When the (001) surface of Sc3Zr2Co2 in C2/m (14.9 Å film) is calculated with HSE06, the WF is 2.71 eV. We ran LAK on tetragonal hafnium niobium vanadium germanide (Hf4NbVGe4) in P4/m and found that its average DOS within approximately ±0.4 eV of the Fermi level is 0.472 states/eV per atom. We ran PBEsol on a Nb substitutional on Co (NbCo) in delafossite PdCoO2 in R-3m (14.3% Nb) and found that its a is 2.826 Å, its lattice constant c is 18.07 Å, its average bond length at the dopant site (6 nearest neighbors) is 2.012 Å and its relative change in volume per atom is 3.345 %. We ran OFR2 on monoclinic iron cobalt silicide (Fe8Co2Si) in C2/m and found that its calculated VBM–CBM gap is 0.00 eV. When Mg2Rh2Zn in P4/mbm is calculated with PBEsol, the elastic stiffness c44 is 53.02 GPa, the isotropic Poisson ratio (VRH) is 0.329, the longitudinal wave speed c_L in a polycrystal is 4.988 km s⁻¹, the transverse wave speed c_T in a polycrystalline solid is 2.516 km s⁻¹ and the Debye temperature derived from elastic moduli is 333.8 K. We ran PBEsol on CuMoO4 in C2/c and found that its E_f is -1.53 eV per atom. When CuMoO4 (P-1) is measured, the formation enthalpy is -226.6 kcal/mol. We ran TM on a neutral Ag vacancy (VAg) (next to 9 Ag and 3 Cu) in rhombohedral Ag-Cu compound Ag4Cu3 in R-3m (28-atom cell, Ag-rich) (remark: doubtful: it includes the strain energy of another functional's geometry) and found that its defect formation enthalpy ΔH_f is 1.23 eV. When a Ru substitutional on Nb (RuNb) in orthorhombic potassium niobium oxide (KNbO3) in Amm2 (1 in 8) is calculated with MACE-MPA-0 (machine-learned potential), the substitution energy E_sub is 6.64 eV. When a Cd substitutional on Mg (CdMg) (next to 12 Co, 3 Mg and 1 Nb) in trigonal Mg-Nb-Co compound Mg3NbCo8 in P3m1 (1 in 9) is calculated with r²SCAN, the a is 4.811 Å, the lattice constant c is 7.838 Å, the average bond length at the dopant site (16 nearest neighbors) is 2.859 Å and the relative change in volume per atom is 0.318 %. We ran r²SCAN on Mo2CoNi2Si4 in Imm2 and found that its theoretical density is 6.406 g/cm³, its average nearest-neighbor distance is 2.319 Å, its a is 3.662 Å, its cell parameter along the b axis is 5.583 Å, its lattice constant c is 12.19 Å and its mean nearest-neighbour (NN) distance of molybdenum for a coordination number of 9 is 2.583 Å. When a (010)-oriented surface of monoclinic PtPdTe2Se2 in Pc (13.0 Å film) is calculated with PBEsol, the WF is 4.52 eV. When a (110)-oriented surface of cubic Zr-Ru-Rh-Ga compound ZrRuRhGa in F-43m (4.4 Å film) is calculated with r²SCAN+SOC, the average DOS within approximately ±0.2 eV of the Fermi level is 0.584 states/eV per atom. When tetragonal Pt-Cu-Al compound Pt3Cu2Al3 in P4mm is calculated with r²SCAN, the mean atomic volume is 14.3 Å³/atom. We ran PBEsol on NpCl3 in P63/m and found that its a is 7.291 Å, its lattice constant c is 4.212 Å, its theoretical density is 5.881 g/cm³, its average nearest-neighbor distance is 2.856 Å and its minimum interatomic distance is 2.856 Å. As measured, NpCl3 (P63/m) has a = 7.405, c = 4.27 Å (hexagonal) and a density of 5.56 g/cm³ (hexagonal). When double perovskite Ba2CaWO6 in Fm-3m is calculated with HSE06, the calculated VBM–CBM gap is 4.32 eV. As measured, Ba2CaWO6 (I4/m) has a band gap of 3.6 eV (powder, diffuse reflectance). We ran mBEEF on a neutral N vacancy (site 4 of 4) in Y2InAlN4 in Pm (32-atom cell) and found that its total spin moment m_s of the cell is 1 Bohr magnetons and its highest spin magnetic moment among all atomic sites is 0.119 Bohr magnetons. We ran LDA on a nanosheet of monoclinic InSbTe2 in P21/m (1 layer) (remark: doubtful: it includes the strain energy of another functional's geometry) and found that its E_f is -0.05 eV per atom. When a (10-10) surface slab of cesium vanadium molybdenum oxide (CsVMo2O8) (about 15 Å thick, with W for the outermost Mo) is calculated with r²SCAN, the electron affinity is 3.98 eV. When a Se substitutional on Te (SeTe) (site 1 of 2) in tetragonal YAgTe2O8 in I-4 (1 in 8) is calculated with r²SCAN+D3(BJ)-ATM, the substitution energy E_sub is 0.89 eV. When a (11-20)-oriented surface of trigonal LaCoPoO6 in P312 (10.4 Å film) is calculated with PBEsol, the highest spin magnetic moment among all atomic sites is 1.174 Bohr magnetons. When a neutral Ba vacancy (VBa) in tetragonal barium cobalt silicide (BaCoSi) in P4/nmm (24-atom cell) is calculated with r²SCAN, the average DOS within approximately ±0.4 eV of the Fermi level is 0.599 states/eV per atom, the spin polarization around the Fermi energy is -0.73 % and the highest spin magnetic moment among all atomic sites is 0.079 Bohr magnetons. When trigonal Ta-W compound Ta4W5 in P-3m1 is calculated with PET-OMAD-S (machine-learned potential), the lowest zone-center optical phonon frequency (negative if imaginary) is 87.85 1/cm. When P substituting for N in antiperovskite Sc3InN in Pm-3m (1 in 8) is calculated with PBEsol, the average DOS within approximately ±0.4 eV of the Fermi level is 0.469 states/eV per atom. When a Mn substitutional on Cu (MnCu) in hexagonal La-Ni-Cu compound LaNi3Cu2 in P6/mmm (1 in 12) is calculated with r²SCAN, the a is 5.064 Å, the lattice constant c is 3.932 Å, the average bond length at the dopant site (6 nearest neighbors) is 2.460 Å and the relative change in volume per atom is 0.716 %.